Task: estimate the PET-OMAD-S (machine-learned potential) result for BePbSb2 (I-42d).
Answer: mean atomic volume 29 Å3/atom

Q: What does PET-OMAD-S (machine-learned potential) give for Ca4PTe2Cl (I4/mmm)?
A: The mean atomic volume is 28 Å3/atom.

Task: estimate the DFT-PBEsol result for BaCaCdS3 (Cmcm).
Answer: mean atomic volume 25 Å3/atom

Q: What does DFT-r2SCAN give for AgTlSe (Pnma)?
A: The mean atomic volume is 25 Å3/atom.
In the lab, AgTlSe (Pnma) shows a volume of 25.11 Å³/atom (diffraction).

Q: What does DFT-r2SCAN give for HfPt2Ni (I4/mmm)?
A: The mean atomic volume is 15 Å3/atom.

Q: What does DFT (LDA) give for CaSn2Sb (P4/mmm)?
A: The mean atomic volume is 25 Å3/atom.

Q: What does HSE06+D3(BJ) give for CdI2-type hafnium(IV) sulfide?
A: The mean atomic volume is 21 Å3/atom.

Task: estimate the r2SCAN+SOC result for Zr2NbC (P-6m2).
Answer: mean atomic volume 18 Å3/atom